- monoclinic SnNiAg2 (Pm): DFT-LDA DOS within ~0.2 eV of EF 0.431 states/eV per atom
- SnHf2Ge3 (I-4m2): r2SCAN meta-GGA computed bandgap 0.00 eV
- monoclinic Sn2CO6 (C2): DFT-LDA ΘD (elastic) 273.5 K
- V3Pb (P63/mmc), +0.5% biaxial strain in the (0001) plane: r2SCAN meta-GGA atomic volume 16.2 A^3/atom; vs expt.: unstrained V3Pb (Pm-3n): volume 15.04 Å³/atom (diffraction)
- α-cesium chloride, -0.75% (110) biaxial strain: GW (G₀W₀@PBE) computed min. direct gap 7.499 eV; vs expt.: unstrained CsCl (Pm-3m): band gap 8.0 eV
- wurtzite gallium nitride (P63mc): GFN1-xTB (tight binding) (remark: without LO-TO splitting) maximum zone-center phonon frequency (no LO-TO splitting) 461 cm-1; vs expt.: highest zone-centre phonon 692 cm⁻¹ (300 K, inelastic x-ray scattering)
- orthorhombic Sn2GeSiO8 (Cmm2): SevenNet-l3i5 (machine-learned potential) bulk modulus K 198 GPa
- cubic RuSi2 (Fm-3m): DFT (PBE) DOS within ~0.2 eV of EF 0.733 states/eV per atom, ⟨vF⟩ 5.779 10⁵ m/s
- cubic lead zirconate (Pm-3m), keeping the PbTiO3 lattice: DFT (PBEsol) computed min. direct gap 2.293 eV
- monoclinic Ti3HfO8 (Cm), +3.6% (001) biaxial strain: DFT (PBEsol) (remark: doubtful) strain energy per atom 26.63 meV atom⁻¹
- tetragonal RuAlLa2O6 (P4/mmm), at 1.5 gigapascals: DFT-LDA atomic volume 11.1 A^3/atom
- orthorhombic In2Sc2YN5 (Immm), +0.8% (001) biaxial strain: DFT (PBE) (remark: doubtful) harmonic average of the effective mass of holes over crystal directions 0.480 m0
- Cd2HgS2Se (P3m1): DFT (PBEsol) lattice parameter a 4.196 Å, lattice parameter c 10.29 Å, ρ_calc 6.014 g cm⁻³, mean nearest-neighbour distance 2.553 Å
- trigonal Hf2P2S (P-3m1): PET-OMat-S+D3(BJ) (machine-learned potential) ΔHf -0.92 eV/atom
- trigonal AgRbI2 (P-3m1), at 2 gigapascals: DFT (PBEsol) volume change -6.934 %
- monoclinic Cu5Pt3 (P2/m): EAM (force field) isotropic shear modulus μ (Hill approximation) 46.37 GPa, polycrystalline Young's modulus (Hill) 127.2 GPa, Poisson's ratio (Voigt–Reuss–Hill average) 0.372, longitudinal acoustic velocity (polycrystalline average) 3.872 km/s, transverse sound velocity vt of the polycrystalline aggregate 1.747 km/s, ΘD (elastic) 253.9 K
- orthorhombic In2CuAgSe4 (Ama2): DFT (PBE) ρ_calc 5.450 g cm⁻³, mean nearest-neighbour distance 2.506 Å, lattice parameter a 8.482 Å, length of lattice vector b 8.467 Å, lattice parameter c 12.17 Å
- monoclinic NbZr (P21/m): vdW-DF atomic volume 21.1 A^3/atom
- trigonal In2Cu (P-3m1): r2SCAN meta-GGA DOS within ~0.2 eV of EF 0.324 states/eV per atom, ⟨vF⟩ 11.47 10⁵ m/s
- SnSiO4 (P63): MACE-MPA-0 (machine-learned potential) (remark: without LO-TO splitting) maximum zone-center phonon frequency (no LO-TO splitting) 1062 cm-1
- ZrCo3B2 (P6/mmm): WC DOS within ~0.2 eV of EF 0.519 states/eV per atom
- Cd2Zn3O5 (R3m), +3% biaxial strain in the (10-10) plane, other dimensions held: DFT (PBE) mean nearest-neighbour distance 2.070 Å, minimum distance from O to its nearest neighbors 2.008 Å, first-shell O bond distance (max.) 2.288 Å
- Dion–Jacobson layered perovskite Nb2LaCsO7, [100] axis strained uniaxially by -2%: r2SCAN meta-GGA average electron effective mass 0.55 m0
- HfO2 (P42/nmc), -1% biaxial strain in the (110) plane: HSE06@PBE computed bandgap 6.41 eV; vs expt.: unstrained HfO2 (phase not stated): band gap 5.8 eV (approximate value)